First-principles data

monoclinic Sc2GeHfO7 (Cm), +2% isotropic strain within the (001) plane
functional: revTPSS
remark: doubtful
mean electron mass: 1.54 electron masses

ordered Cd0.5Zn0.5F2, sheet, +3.6% uniaxial strain along the shortest lattice vector, other dimensions fixed
functional: HSE06@PBE
ionization potential: 10.5 eV

orthorhombic ordered Sn0.75Si0.25O2 (Cmmm), pressure: 20 GPa
functional: PBE
lattice constant a: 6.384 Å
lattice constant b: 6.389 Å
lattice constant c: 6.110 Å
density: 6.827 g/cm³
mean distance to the nearest neighbour: 1.875 Å
shortest distance from Sn to its first shell of neighbours: 1.963 Å

trigonal SnVTe4 (P3m1)
functional: PBE+D3(BJ)
density of states within about 0.2 eV of the Fermi level: 0.753 states/eV per atom
spin polarisation near the Fermi level: 51.82 %
largest spin moment on one atom: 1.612 μB

tetragonal CuGaSe2 (CGSe) (P4/mmm), uniaxial strain ∥ [001]: -1.5%
functional: PET-MAD-S 1.6 (machine-learned potential)
volume: 18 Å³ per atom
measured: unstrained CuGaSe2 (I-42d): volume 21.76 Å³/atom (293 K, diffraction)

trigonal ordered TaSe1.5Te0.5 (P3m1)
functional: LDA
density of states within about 0.4 eV of the Fermi level: 0.582 states/eV per atom

triclinic Zn2HgCdS4 (P1), P1 ordered phase, 58% dissimilar pairs
functional: PBEsol
density: 5.394 g/cm³
mean distance to the nearest neighbour: 2.374 Å
lattice constant a: 6.881 Å
lattice constant b: 7.917 Å
lattice constant c: 7.918 Å

γ-CuTi (P4/nmm), pressure: 6 GPa
functional: PBE
lattice constant a: 3.078 Å
lattice constant c: 5.851 Å
density: 6.677 g/cm³
mean distance to the nearest neighbour: 2.570 Å
shortest distance from Ti to its first shell of neighbours: 2.608 Å
longest distance from Ti to its first shell of neighbours: 3.121 Å
measured: CuTi (amorphous) at ambient pressure: density 6.25 g/cm³; CuTi (CuTi type (B11), P4/nmm) at ambient pressure: a = 3.11 Å (Ti-rich side)

rhombohedral BiSbSe3 (R3m), -0.5% isotropic strain within the (0001) plane
functional: PBE+D3(BJ)
energy relative to the unstrained cell: 0.373 meV/atom
mean in-plane stress, positive in tension: -0.441 GPa

monoclinic Ga4ScYN6 (Cm), -0.8% isotropic strain within the (100) plane
functional: r²SCAN
energy relative to the unstrained cell: 1.233 meV/atom
mean in-plane stress, positive in tension: -1.941 GPa

monoclinic AlMo4Mg (C2/m), +2.4% isotropic strain within the (001) plane
functional: r²SCAN
lattice constant a: 9.919 Å
lattice constant b: 3.335 Å
lattice constant c: 6.427 Å
density: 7.270 g/cm³
mean distance to the nearest neighbour: 2.672 Å
shortest distance from Mg to its first shell of neighbours: 2.868 Å

hexagonal WP (tungsten monophosphide) (P-6m2), +1.5% isotropic strain within the (0001) plane
functional: PET-OMat-S (machine-learned potential)
volume: 15 Å³ per atom
measured: unstrained WP (Pnma): volume 14.39 Å³/atom (diffraction)

ZnAl2Se4 (zinc aluminum selenide), sheet, using the ZnAl2S4 cell parameters
functional: PBE
remark: without LO-TO splitting
top optical phonon: 486 cm⁻¹

monoclinic Fe3MnB4 (Pm)
functional: WC
net moment: 0.7 μB per atom

TiTaNbC3 (Pm)
functional: SevenNet-l3i5 (machine-learned potential)
volume: 11 Å³ per atom

CsTlHBr (P4mm)
functional: PBE
mean electron mass: 0.38 electron masses